First-principles data

- C₂P₂Ti₃V in P6̄m2, P6̄m2 configuration, 15% heteroatomic pairs: DFT (r2SCAN) crystallographic density Dx 4.787 g/cm3, mean nearest-neighbour distance 2.230 Å, a 3.160 Å, c-axis length 22.51 Å
- Ag in Fm3̄m, +1.5% (110) biaxial strain: DFT (r2SCAN) crystallographic density Dx 10.20 g/cm3, mean nearest-neighbour distance 2.863 Å, shortest bond length from Ag to its first coordination sphere 2.863 Å, d_max from Ag to its first coordination shell 2.946 Å, perpendicular strain ε⊥ along the (110) normal -1.371 % [measured: unstrained Ag (Fm-3m): density 10.4 g/cm³ (298 K)]
- Nb₂O₈Pb₃ in R3̄m: hybrid DFT (HSE06) crystallographic density Dx 7.324 g/cm3, mean nearest-neighbour distance 1.983 Å, a 6.058 Å, c-axis length 20.02 Å, mean first-shell distance at the Pb site 2.540 Å
- NbS₄Ta in P2/m: r2SCAN+D3(BJ) crystallographic density Dx 5.622 g/cm3, mean nearest-neighbour distance 2.463 Å, a 5.833 Å, cell length b 3.366 Å, c-axis length 6.345 Å, conventional unit cell angle β 107.5 °
- Cs2RbAsF6 in Fm-3m, +1.2% biaxial strain in the (110) plane: hybrid DFT (HSE06) crystallographic density Dx 4.137 g/cm3, mean nearest-neighbour distance 2.376 Å, shortest bond length from Rb to its first coordination sphere 2.697 Å, d_max from Rb to its first coordination shell 2.741 Å, perpendicular strain ε⊥ along the (110) normal -1.210 %
- Bi₃La₄Te in Pmmm: DFT (r2SCAN) crystallographic density Dx 7.501 g/cm3, mean nearest-neighbour distance 3.297 Å
- Fe₃Mo in Pm3̄n: DFT (r2SCAN) (remark: doubtful) crystallographic density Dx 8.637 g/cm3, mean nearest-neighbour distance 2.400 Å, a 4.662 Å, ⟨dNN⟩ (Mo site, 12-fold coordination) 2.606 Å
- beta-Co: DFT (PBEsol) crystallographic density Dx 9.426 g/cm3, mean nearest-neighbour distance 2.449 Å, a 3.463 Å, ⟨dNN⟩ (Co site, 12-fold coordination) 2.449 Å [measured: density 8.8 g/cm³ (fcc, 298 K), a = 3.537 Å]
- BrFPb in Cmcm, starting from the P21/m structure: r2SCAN+rVV10 crystallographic density Dx 6.401 g/cm3, mean nearest-neighbour distance 2.582 Å, a 6.064 Å, cell length b 11.73 Å, c-axis length 4.464 Å, shortest Pb nearest-neighbor distance 2.356 Å
- CuRhSn₃ in I4mm: DFT (r2SCAN) crystallographic density Dx 8.615 g/cm3, mean nearest-neighbour distance 2.807 Å, a 3.267 Å, c-axis length 18.88 Å, ⟨dNN⟩ (Sn site, 10-fold coordination) 3.059 Å
- GeS₄Sb₂ in I4̄m2: DFT (r2SCAN) crystallographic density Dx 4.588 g/cm3, mean nearest-neighbour distance 2.699 Å, a 5.455 Å, c-axis length 10.81 Å, mean first-shell distance at the S site 2.719 Å
- Pt₄S in P4̄2₁c: DFT (PBEsol) crystallographic density Dx 18.10 g/cm3, mean nearest-neighbour distance 2.345 Å, a 5.168 Å, c-axis length 5.581 Å, ⟨dNN⟩ (Pt site, 2-fold coordination) 2.445 Å
- Cd₅Cu in Cmmm: DFT (r2SCAN) crystallographic density Dx 8.833 g/cm3, mean nearest-neighbour distance 2.949 Å, a 4.290 Å, cell length b 12.69 Å, c-axis length 4.319 Å, shortest Cu nearest-neighbor distance 2.950 Å
- Cu₄TiYZr₆ in I4mm: DFT (r2SCAN) crystallographic density Dx 6.707 g/cm3, mean nearest-neighbour distance 2.849 Å, a 4.536 Å, c-axis length 22.59 Å, ⟨dNN⟩ (Ti site, 13-fold coordination) 3.115 Å
- Ga₈LaSr in C2/m: DFT (PBEsol) crystallographic density Dx 6.436 g/cm3, mean nearest-neighbour distance 2.691 Å, a 11.22 Å, cell length b 4.431 Å, c-axis length 8.858 Å, conventional unit cell angle β 113.2 °
- LaCo2P in Cmmm: DFT (PBEsol) crystallographic density Dx 7.688 g/cm3, mean nearest-neighbour distance 2.436 Å, a 3.761 Å, cell length b 16.87 Å, c-axis length 3.920 Å, mean first-shell distance at the Co site 2.298 Å
- Cd3SnS2Se2 in Pmm2: DFT (r2SCAN) crystallographic density Dx 6.207 g/cm3, mean nearest-neighbour distance 2.792 Å, a 4.008 Å, cell length b 5.663 Å, c-axis length 7.992 Å, ⟨dNN⟩ (Cd site, 6-fold coordination) 2.820 Å
- Co₂GaMn in P4/mmm, P4/mmm configuration, 67% heteroatomic pairs: DFT (r2SCAN) crystallographic density Dx 8.705 g/cm3, mean nearest-neighbour distance 2.457 Å, a 5.716 Å, c-axis length 5.663 Å
- Ga₅In₂PSb₆ in R3m: DFT (r2SCAN) crystallographic density Dx 5.410 g/cm3, mean nearest-neighbour distance 2.630 Å, a 4.358 Å, c-axis length 75.02 Å, ⟨dNN⟩ (Sb site, 4-fold coordination) 2.698 Å
- Co₂PbSn₃ in Pn3̄m: DFT (r2SCAN) crystallographic density Dx 9.398 g/cm3, mean nearest-neighbour distance 2.694 Å, a 6.221 Å, ⟨dNN⟩ (Co site, 8-fold coordination) 2.694 Å
- Ba₂O₈Pb₄Ti in I4/mmm: DFT (r2SCAN) crystallographic density Dx 7.696 g/cm3, mean nearest-neighbour distance 2.325 Å, a 7.276 Å, c-axis length 10.43 Å, ⟨dNN⟩ (Pb site, 6-fold coordination) 2.622 Å
- Mg2GePbP4 in I-4: DFT (r2SCAN) crystallographic density Dx 3.891 g/cm3, mean nearest-neighbour distance 2.421 Å, a 5.846 Å, c-axis length 11.30 Å, ⟨dNN⟩ (Mg site, 4-fold coordination) 2.543 Å
- NaLi3Ta4O12 in Im-3: DFT (PBEsol) crystallographic density Dx 7.374 g/cm3, mean nearest-neighbour distance 2.032 Å, a 7.561 Å, ⟨dNN⟩ (Na site, 12-fold coordination) 2.679 Å
- HfTe₄V₂ in Cm: DFT (r2SCAN) crystallographic density Dx 7.192 g/cm3, mean nearest-neighbour distance 2.808 Å, a 14.55 Å, cell length b 4.045 Å, c-axis length 7.006 Å, conventional unit cell angle β 117.6 °